Cu$_{2}$SiS$_{3}$ (space group Imm2) by a calculation of effective masses (r2SCAN on HSE06's structure, without spin-orbit coupling) -> hole effective mass in the lightest direction 0.47 m₀, hole effective mass in the heaviest direction 7.15 m₀, vertical energy spacing from the valence band edge to the next band below 0.77 eV, minimum CB to CB+1 separation ΔE$_{min}$ around the CBM 1.97 eV, minimum VB1–VB2 splitting over states near the VBM 0.31 eV, magnitude of the exchange splitting of the conduction band edge 0.00 eV
PbS (space group Cmcm) by rev-vdW-DF2 -> theoretical band gap E$_{g}$ 1.05 eV [experiment: PbS (NaCl type, Fm-3m): band gap 0.42 eV (300 K, direct)]
LaAlO$_{3}$ (space group Imma), temperature: 300, grain: 20 by r2SCAN -> LTC in the direction of easiest heat flow at 300 K from the phonon Boltzmann equation at the r2SCAN level 11.22 W/(m·K), average lattice thermal conductivity κ$_{L}$ at 300 K without isotope scattering (Boltzmann transport equation, r2SCAN) 10.65 W/(m·K), fractional four-phonon contribution to the inverse lifetime of heat-carrying phonons at 300 K from Boltzmann transport theory at the r2SCAN level 9 %, mean free path above which phonons carry half of the heat at 300 K (Boltzmann transport, r²SCAN) 4.6 nm
Li$_{3}$Cu$_{4}$CoO$_{8}$ (space group C2/m) by r2SCAN, from the optical spectrum -> Drude plasma energy ħω_p 2.27 eV
Cs$_{2}$Se$_{3}$S$_{2}$ (space group P2$_{1}$2$_{1}$2$_{1}$) by G0W0@r2SCAN (with r2SCAN's spin-orbit coupling added) -> theoretical spin-orbit-corrected G0W0 minimum direct gap 2.45 eV, theoretical direct QP gap minus fundamental QP gap (G_0W_0, SOC included) 0.00 eV
Zn2SnSiSb4 (space group I-4) by r2SCAN -> net spin moment 0.00 μ_B/atom
CaMgIn (space group P-62m) by r2SCAN, from the optical spectrum -> Drude plasma energy ħω_p 4.18 eV
RhTe6Cl3 (space group R-3c) by r2SCAN+D4 -> minimum VB1–VB2 splitting over states near the VBM 0.00 eV, hole effective mass in the lightest direction 0.59 m₀, hole effective mass in the heaviest direction 0.87 m₀, vertical energy spacing from the valence band edge to the next band below 0.00 eV, magnitude of the exchange splitting of the conduction band edge 0.00 eV, max(⟨m$_{e}$*⟩, ⟨m$_{h}$*⟩) 1.11 m₀
CaZnF4 (space group I41/a) by r2SCAN -> net spin moment 0.00 μ_B/atom
CuScS2 (space group P21/m), temperature: 300 by self-consistent phonons (a learned potential corrected by r2SCAN, on DFT's structure as the potential relaxed it when warm) -> static ω$_{min}$ in the supercell (SCPH, r2SCAN-corrected ML potential, T = 300 K) -29 cm⁻¹, SCPH static frequency of the lowest cell-doubling phonon at 300 K with an r2SCAN-corrected MLIP -21 cm⁻¹, static-limit frequency of the softest q = 0 optical phonon at 300 K from SCPH with a machine-learned force field corrected to r²SCAN -29 cm⁻¹, static frequency of the lowest zone-center optical phonon, if polar, at 300 K (SCPH, r2SCAN-corrected potential) -29 cm⁻¹, lattice anharmonicity σ for thermal plus zero-point displacements at 300 K by SCPH with an r2SCAN-corrected machine-learning force field 0.34, V(300 K) from SCPH with an ML potential corrected to r²SCAN 19.14 Å^3/atom [experiment: CuScS2 (P3m1): volume 18.40 Å³/atom (diffraction)]
Na3TaS4 (space group P-421c) by r2SCAN+rVV10 -> crystal density 3.48 g/cm³, energy above the lowest-energy combination of other phases 19 meV/atom, crystal binding energy relative to isolated atoms 4.33 eV atom⁻¹
KBi(CO$_{3}$)$_{2}$ (space group C2/c) by an optimally tuned hybrid (PBE-based, with a spin-orbit correction) -> theoretical lowest direct band gap minus fundamental band gap from the optimally tuned hybrid 0.02 eV
Lu$_{2}$MgSe$_{4}$ (space group R$\bar{3}$m), temperature: 300, bands: hse06, carriers: holes, doping: 19 by derived from HSE06+D3 and from r2SCAN's bands fitted to HSE06's (with spin-orbit coupling) -> theoretical E$_{g}$ (with SOC) 2.53 eV
vacancy-ordered double perovskite Rb$_{2}$PtI$_{6}$ by r2SCAN+rVV10 -> net spin moment 0.00 μ_B/atom
SnGeI$_{4}$ (space group P2$_{1}$) by a calculation of effective masses (r2SCAN on HSE06+D3's structure, without spin-orbit coupling) -> average hole effective mass 0.41 m₀, conduction-band density of states effective mass 2.51 m₀, lightest principal electron mass 0.11 m₀, heaviest principal electron mass 18.36 m₀, energy of the next band above the CBM at the same k-point, relative to the CBM 0.00 eV, hole density-of-states effective mass 1.64 m₀
CsRbBr5Cl (space group Pmn21) by G0W0 with spin-orbit coupling -> theoretical band gap E$_{g}$ 4.60 eV
YCoSn (space group Pnma) by r2SCAN -> crystal density 7.00 g/cm³, energy above the lowest-energy combination of other phases 66 meV/atom, crystal binding energy relative to isolated atoms 4.54 eV atom⁻¹, total density of states (TDOS) at E$_{F}$ 0.53 per eV per atom
Li$_{2}$CeN$_{2}$ (space group P$\bar{3}$m1) by r2SCAN+rVV10 -> net spin moment 0.00 μ_B/atom
CaGeI4 (space group P21/m) by optB88-vdW -> atomic volume 38.3 Å^3/atom
LaSbO4 (space group C2/c), temperature: 300 by Boltzmann equation in PET-MAD, on a structure that the potential relaxed and DFT didn't -> isotropic average of the lattice thermal conductivity κ$_{l}$ at 300 K from MLP-based BTE calculations 5.45 W/(m·K), κ$_{L}$ along the highest-κ$_{L}$ direction (BTE, MLIP, 300 K) 7.35 W/(m·K), phonon thermal conductivity κ$_{ph}$ in the direction where it is lowest, from the Boltzmann equation with an ML potential at 300 K 4.28 W/(m·K), ratio of largest to smallest principal lattice thermal conductivity at 300 K from the phonon Boltzmann equation with a machine-learnt potential 1.72, mean phonon thermal conductivity κ$_{ph}$ at 300 K for isotopically pure material (Boltzmann transport, machine-learned force field) 5.46 W/(m·K), MLIP-predicted mean relative line width of the phonon modes at 300 K from the Peierls-Boltzmann equation 2.0 %
LiPtTe (space group F$\bar{4}$3m) by PBEsol with the coupling to phonons -> Sommerfeld constant γ 5.52 mJ/(mol K²)
RbTaO3 (space group R3m) by r2SCAN -> theoretical band gap E$_{g}$ 2.91 eV
Mg$_{3}$AsP (space group R$\bar{3}$) by r2SCAN+rVV10 -> crystal density 2.77 g/cm³, energy above the lowest-energy combination of other phases 67 meV/atom, crystal binding energy relative to isolated atoms 3.14 eV atom⁻¹
CaLa3ON3 (space group R3m) by r2SCAN+rVV10 -> net spin moment 0.00 μ_B/atom
WOI$_{3}$ (space group Immm) by HSE06 -> theoretical minimum direct energy gap 0.93 eV
alpha-cristobalite SiO$_{2}$ by HSE06, on the structure from r2SCAN+rVV10, of the electrons alone, at long wavelengths -> refractive index from the HSE06 hybrid functional 1.498, birefringence Δn calculated with HSE06 0.006 [experiment: refractive index 1.48 (α-cristobalite, at 589 nm, single value listed), size of the birefringence 0.003 (α-cristobalite, at 589 nm, approximate value)]
LuSc(BO$_{3}$)$_{2}$ (space group R$\bar{3}$) by DD-r2SCANH with spin-orbit coupling -> theoretical band gap E$_{g}$ 8.22 eV
LiAgGe2Cl6 (space group R3) by r2SCAN -> net spin moment 0.00 μ_B/atom
InGa3SeS3 (space group R3m) by HSE06 -> theoretical band gap E$_{g}$ 1.97 eV
2H-LiNbSe$_{2}$ (space group P6$_{3}$/mmc) by r2SCAN+D4 -> atomic volume 18.0 Å^3/atom
WOCl$_{3}$ (space group Imm2) by r2SCAN+rVV10 -> formation enthalpy -1.48 eV atom⁻¹ [experiment: WOCl3 (phase not stated): formation enthalpy -694.1 kJ/mol (single crystal)]
LaGeSbO6 (space group P312) by a calculation of effective masses (r2SCAN on HSE06's structure, without spin-orbit coupling) -> hole effective mass in the lightest direction 3.49 m₀, hole effective mass in the heaviest direction 3.50 m₀, vertical energy spacing from the valence band edge to the next band below 0.18 eV, minimum CB to CB+1 separation ΔE$_{min}$ around the CBM 0.89 eV, minimum VB1–VB2 splitting over states near the VBM 0.04 eV